compound	space group	case	functional	remark	result	experimental value
fluorite CdF2	Fm-3m	-	PBE0@PBE	-	theoretical smallest direct gap 6.303 eV	smallest direct gap 8.7 eV
CuPt-ordered In$_{0.5}$Al$_{0.5}$P	R3m, #160	-3.6% biaxial strain in the (0001) plane	PET-MAD-S 1.6 (machine-learned potential)	-	volume 21.8 Å³/atom	-
Fe$_2$PtNi$_5$	P4/mmm, #123	-	DFT-PBE	-	theoretical band gap 0.00 eV	-
MoReP$_2$Br$_2$	P-6m2, #187	-	PBE+D3(BJ)	-	volume 17.9 Å³/atom	-
TaWMoP$_3$	Cm, #8	-3% biaxial strain in the (100) plane, other dimensions held	DFT-PBE	-	mean distance to the nearest neighbour 2.409 Å; shortest distance from P to its first shell of neighbours 2.391 Å; longest distance from P to its first shell of neighbours 2.493 Å	-
AsTaO$_4$	Cmmm, #65	on the lattice of SbTaO4	DFT-PBEsol	-	mean distance to the nearest neighbour 2.058 Å; mean distance from the As site to its 6 nearest neighbours 2.225 Å	-
RbAg$_3$O$_2$	P-3m1, #164	-	r2SCAN+D3(BJ)	doubtful: it includes the strain energy of another functional's geometry	formation energy -0.39 eV/atom	-
TiMoN$_2$	P-3m1, #164	+3% uniaxial strain along [1-100], other dimensions held	MACE-MPA-0 (machine-learned potential)	-	energy relative to the unstrained cell 14.53 meV/atom; uniaxial stress, positive in tension 14.90 GPa	-
Ge$_2$Si$_3$C$_3$Sn$_2$	P3m1, #156	+1.5% biaxial strain in the (0001) plane	rev-vdW-DF2	-	theoretical band gap 0.00 eV	-
ordered W$_{0.5}$Mo$_{0.5}$Sb	P-6m2, #187	+1.6% biaxial strain in the (10-10) plane	DFT-PBEsol	-	theoretical band gap 0.00 eV	-
CrSSe	P3m1, #156	-1.5% biaxial strain in the (0001) plane	rev-vdW-DF2	-	strain normal to the (0001) plane 1.696 %	-
MoReS$_4$	Cm, #8	-	PBE+D3(BJ)	-	theoretical band gap 0.00 eV	-
L12 Pt$_3$Mn	Pm-3m, #221	-	DFT-PBE	-	net magnetic moment 1.06 μB/atom	saturation moment per atom 1.01 μB (Cu3Au type, 0 K, ordered state)
Tl	P6$_3$/mmc, #194	-	DFT-PBEsol	doubtful: the k-mesh, or the interpolation on it, may be too coarse	lowest optical phonon at the zone centre (negative if imaginary) 31.65 cm⁻¹	-
AgHgIn$_6$	P-6m2, #187	-1.5% biaxial strain in the (0001) plane, other dimensions held	DFT-PBE	-	density of states within about 0.2 eV of the Fermi level 0.408 states/eV per atom; energy relative to the unstrained cell 3.204 meV/atom; mean in-plane stress, positive in tension -1.407 GPa	-
Cu$_2$InGaO$_4$	P-3m1, #164	+2.4% biaxial strain in the (0001) plane	MACE-MPA-0 (machine-learned potential)	-	lowest optical phonon at the zone centre (negative if imaginary) 37.01 cm⁻¹	-